First-principles data

[DFT-PBEsol] HfTa4C5 (tetratantalum hafnium pentacarbide) (C2/m), neutral carbon vacancy (VC) (next to 6 Ta), 30-atom cell, chemical potentials of the pure elements: E_f = 0.6 eV
[DFT-PBEsol] gray arsenic (R-3m): lattice constant a = 3.784 Å, unit-cell parameter c = 10.13 Å; vs experimental value: a = 3.76, c = 10.555 Å (powder, 298 K)
[DFT (LDA)] Zr2TaC2N (I4/mmm), (0 0 1) surface, 6.8-Å-thick slab (remark: doubtful: it includes the strain energy of another functional's geometry): surface energy = 2.1 J m⁻²
[DFT-PBEsol] Mg6SeS5 (P31m): conduction-band effective mass = 0.24 m_e